Within PBEsol, tetragonal CdPbSe2 in P-4m2 is found to have a calculated smallest direct gap of 1.041 eV.
wurtzite AlN in P6_3mc (+1.5% biaxial strain parallel to (0001)) was studied in r²SCAN, where its calculated smallest direct gap equals 4.610 eV. When unstrained AlN (hexagonal, P63mc) is measured, the band gap is 6.0 eV.
CsAu in Pm-3m (-0.5% biaxial strain in the (001) plane) was studied in rSCAN, where its calculated smallest direct gap equals 1.761 eV.
Within PBEsol, 8H-CSi (initial space group P63mc, form 2) is found to have a calculated smallest direct gap of 2.745 eV. Measurements on CSi (3C, F-43m) find a smallest direct gap of 6.0 eV (298 K).
zinc-blende GaP in F-43m (at 4 GPa) was studied in MS2, where its calculated smallest direct gap equals 2.611 eV. As measured, GaP (zincblende, F-43m) at ambient pressure has a smallest direct gap of 2.78 eV (300 K).
Within GW (G₀W₀@PBE), rhombohedral GeS in R3m (remark: doubtful: the step to a band edge, which was taken from another method's bands, may not hold here) is found to have a calculated smallest direct gap of 0.227 eV. Experiment gives GeS (Pnma) a smallest direct gap of 1.7 eV (single crystal, 20 K, photoreflectance).
tetragonal O3PbTi (at 5 GPa) was studied in GW (G₀W₀@PBEsol), where its calculated smallest direct gap equals 3.540 eV.
Within HSE06@PBE, cristobalite-type BPO4 in I-4 is found to have a calculated smallest direct gap of 9.791 eV.
Within PBEsol, rock-salt NaCl in Fm-3m is found to have a calculated smallest direct gap of 5.020 eV. Measurements on it find a band gap of 9.0 eV.
Within GW (G₀W₀@PBE), tetragonal Al2PSb in P-4m2 (+2% [100] uniaxial strain, lateral dimensions fixed) is found to have a calculated smallest direct gap of 1.124 eV.
ceria (CeO2) (at 10 GPa) was studied in PBE0, where its calculated smallest direct gap equals 4.708 eV. In experiments on CeO2 (cubic fluorite, Fm-3m) at ambient pressure, the smallest direct gap is 3.27 eV (powder, UV-vis absorption).
rhombohedral BiRbS2 in R-3m (lattice fixed to that of KBiS2) was studied in HSE06@PBE, where its calculated smallest direct gap equals 2.351 eV.
Within PBE0@PBE, rhombohedral BiS2Tl in R-3m is found to have a calculated smallest direct gap of 1.092 eV. As measured, it has a band gap of 0.4 eV.
Within HSE06, GaBAs2 in P-4m2 is found to have a calculated smallest direct gap of 1.364 eV.
Within HSE06, B1 BrNa (-0.5% biaxial strain parallel to (110)) is found to have a calculated smallest direct gap of 5.277 eV. As measured, unstrained BrNa (NaCl structure, Fm-3m) has a band gap of 7.5 eV (approximate value).
Within GLLB-SC, rocksalt MgS in Fm-3m (under +4.5% shear between [110] and [001]) is found to have a calculated smallest direct gap of 5.988 eV.
Within HSE06@PBE, w-BN ((10-10) biaxial strain, ε∥ = -3.6%, ε⊥ = 0) is found to have a calculated smallest direct gap of 9.590 eV. Experimentally, BN (hexagonal (layered), P63/mmc) has a smallest direct gap of 6.42 eV (film, 300 K, photocurrent excitation spectroscopy).
Cd2SSe in P-4m2 (+2% uniaxial strain along [001]) was studied in AM05, where its calculated smallest direct gap equals 0.682 eV.
Within HSE06, NaCl-type CaSe is found to have a calculated smallest direct gap of 4.004 eV. As measured, it has a smallest direct gap of 4.9 eV.
Within HSEsol, β-F2Pb is found to have a calculated smallest direct gap of 5.786 eV. Measurements on it find a band gap of 5.0 eV (CaF2 type, approximate).
InAlP2 in P3m1 (-0.8% biaxial strain in the (0001) plane) was studied in PBE, where its calculated smallest direct gap equals 1.639 eV. Measurements on Al0.5In0.5P (alloy, F-43m) find a smallest direct gap of 2.61 eV (film, 6e+17 carriers per cm³, p-type cladding layer in laser structure, photoreflectance).
cristobalite-type AsBO4 was studied in HSE06@PBE, where its calculated smallest direct gap equals 6.815 eV.
Within AM05, cubic LuNiSb in F-43m (lattice fixed to that of TiNiSb) is found to have a calculated smallest direct gap of 1.584 eV.
Within PBE+D3(BJ), GaBP2 in R3m (+1% biaxial strain in the (0001) plane) is found to have a calculated smallest direct gap of 1.142 eV.
cubic perovskite F3KMg was studied in HSE06, where its calculated smallest direct gap equals 9.832 eV.
trigonal CdMgS2 in P3m1 was studied in PBEsol, where its calculated smallest direct gap equals 1.898 eV.
half-Heusler CoNbSn was studied in GW (G₀W₀@PBE), where its calculated smallest direct gap equals 1.390 eV.
Within PBEsol, tetragonal HgMgS2 in P-4m2 ((001) biaxial strain, ε∥ = +2%, ε⊥ = 0) is found to have a calculated smallest direct gap of 0.993 eV.
zincblende BeSe in F-43m was studied in PW91, where its calculated smallest direct gap equals 4.397 eV. Experimentally, BeSe (F-43m) has a smallest direct gap of 5.5 eV (zincblende, direct gap at zone centre).
rhombohedral InNaO2 in R-3m (under uniaxial strain of -0.5% in the [0001] direction) was studied in PBE0@PBE, where its calculated smallest direct gap equals 4.298 eV. In experiments on InNaO2 (R-3m), the optical gap is 3.85 eV (from a Tauc plot, at an unstated temperature, by diffuse reflectance, on a powder).
GaSb-I (at 4 GPa) was studied in LDA, where its calculated smallest direct gap equals 0.596 eV. In experiments on GaSb (F-43m) at ambient pressure, the band gap is 0.67 eV (298 K).
tetragonal PtS in P4_2/mmc (at 6 GPa) was studied in GW (G₀W₀@PBE), where its calculated smallest direct gap equals 1.104 eV. As measured, PtS (tetragonal, B17, P42/mmc) has a band gap of 0.64 eV (polycrystal, thermal gap, p-type).